Simulation summary

formula & space group & method & volume [Å³/atom] & measured \\
\hline
Ba3NdInO6 & R-3c & HSE & 18.4 & - \\
Cs2MgH4 & I4/mmm & r²SCAN+rVV10 & 18.9 & Cs2MgH4 (Pnma): volume 23.59 Å³/atom (diffraction) \\
HgZnSi2As4 & I-4 & r²SCAN+rVV10 & 22.4 & - \\
Li6AlTa24Se49 & Cm & r²SCAN+D4 & 25.8 & - \\